formula, symmetry, case, method, remark, result, lab value
Pt6ZnSn, P4/mmm, -, PET-OMat-S (machine-learned potential), -, E_form -0.36 eV per atom, -
SnGeSi4N8, Pm, (001)-plane biaxial strain: +0.8%, GFN1-xTB (tight binding), -, m_h* (harmonic average over directions) 2.368 m₀; strain-induced change in total energy 1.286 meV per atom; mean in-plane normal stress in the tension-positive convention 2.257 GPa, -
PdAg2Sn, Fm-3m, -, revTPSS, -, density of states within about 0.2 eV of the Fermi energy 0.342 states/eV per atom; average band velocity magnitude at E_F 9.588 10⁵ m/s, -
BaSrTi2O6, Cm, (001)-plane biaxial strain: +3%, PBEsol, -, strain-induced change in total energy 11.22 meV per atom; mean in-plane normal stress in the tension-positive convention 4.765 GPa, -
Rb2Au2Zr2PN3, Fmm2, -, vdW-DF-cx, -, m_h* (harmonic average over directions) 0.388 m₀, -
Fe6SnGe2Si3, P3m1, -, PBEsol, -, net spin moment 0.52 Bohr magnetons per atom, -
Pb2ZrSnO6, P4/mmm, -, SevenNet-l3i5 (machine-learned potential), without LO-TO splitting, highest phonon wavenumber at q = 0 (without LO–TO splitting) 760 cm⁻¹, -
YNbO4, P21/c, +1.2% uniaxial strain along [001], PBE, -, strain-induced change in total energy 0.868 meV per atom; uniaxial stress (tension positive) 1.793 GPa, -
Cs2NiO2, I4/mmm, -, PBE, -, net spin moment 0.40 Bohr magnetons per atom, -
In2GaAlO6, Cm, -, r2SCAN, -, electron effective mass m* 0.24 m₀, -
C54 TiSi2, Fddd, uniaxially strained by +2% along [001], PBEsol, -, unit-cell edge length a 4.746 angstrom; b lattice parameter 8.184 angstrom; c-axis lattice parameter 8.678 angstrom; ρ_calc 4.100 g/cm^3; mean distance to the closest neighbouring atom 2.558 angstrom; shortest bond length from Ti to its first coordination sphere 2.573 angstrom, "TiSi2 (Fddd): a = 4.8, b = 8.268, c = 8.552 Å (diffraction, on the paper's own axes); unstrained TiSi2 (orthorhombic, Fddd): density 3.9 g/cm³"
MnFePtNi9, P4mm, (110)-plane biaxial strain: -1.6%, MACE-MPA-0 (machine-learned potential), -, cell volume per atom 11.4 Å^3/atom, -
Ga-II, I-43d, -, r2SCAN, -, unit-cell edge length a 5.979 angstrom; ρ_calc 6.501 g/cm^3; mean distance to the closest neighbouring atom 2.796 angstrom; shortest bond length from Ga to its first coordination sphere 2.796 angstrom; distance from Ga to its farthest first-shell neighbor 2.796 angstrom, "Ga (α, Cmce): density 5.9 g/cm³"
Ga4O, P-43m, -, r2SCAN+rVV10, -, density of states within about 0.2 eV of the Fermi energy 0.552 states/eV per atom, -
HfO2, P42/nmc, at 15 GPa, GW (G0W0 from PBE), -, computed E_g 6.08 eV, "HfO2 (monoclinic, P21/c) at ambient pressure: band gap 5.7 eV"
WMoO6, -, "sheet, +1.5% uniaxial strain along a shortest lattice vector", PBE, -, unit-cell edge length a 3.771 angstrom; b lattice parameter 3.835 angstrom; mean distance to the closest neighbouring atom 1.790 angstrom; thickness between the outermost atoms 6.393 angstrom; shortest bond length from O to its first coordination sphere 1.678 angstrom; distance from O to its farthest first-shell neighbor 2.020 angstrom, -
Mg2TiSiO6, R3, (10-10)-plane biaxial strain: -0.8%, PBE, -, cell volume per atom 9.6 Å^3/atom, -
MnCu2Al Heusler alloy, Fm-3m, -, r2SCAN, without LO-TO splitting, highest phonon wavenumber at q = 0 (without LO–TO splitting) 281 cm⁻¹, -
Ge2Sn5C5, Cm, -, PET-OMAD-S (machine-learned potential), doubtful: it relaxed to a cell whose proportions differ from the given one's by over 8%, wavenumber of the lowest-lying optical phonon at the Brillouin zone centre (negative if imaginary) -163.5 cm⁻¹, -
Co2ZnO3, C2/m, ferromagnetic (010) sheets with alternating magnetization, PBE, -, density of states within about 0.4 eV of the Fermi energy 0.942 states/eV per atom; largest atomic spin magnetic moment 2.417 μ_B; E − E(FM start) 84.50 meV per Co atom, -
Sr10Ge3Si3, F222, -, PET-OMAD-S (machine-learned potential), -, bulk modulus 25 GPa, -
Ge3SeTe2, P-3m1, -, PBE0@PBE, -, computed direct band gap 1.027 eV, -
ordered W0.25Mo0.75N, P2/m, (010)-plane biaxial strain: +1.2%, PBEsol, -, density of states within about 0.2 eV of the Fermi energy 0.470 states/eV per atom; strain-induced change in total energy 6.959 meV per atom; mean in-plane normal stress in the tension-positive convention 9.108 GPa, -
Hf2AgCd, P4mm, (001)-plane biaxial strain: +3%, SCAN, doubtful, density of states within about 0.2 eV of the Fermi energy 0.259 states/eV per atom, -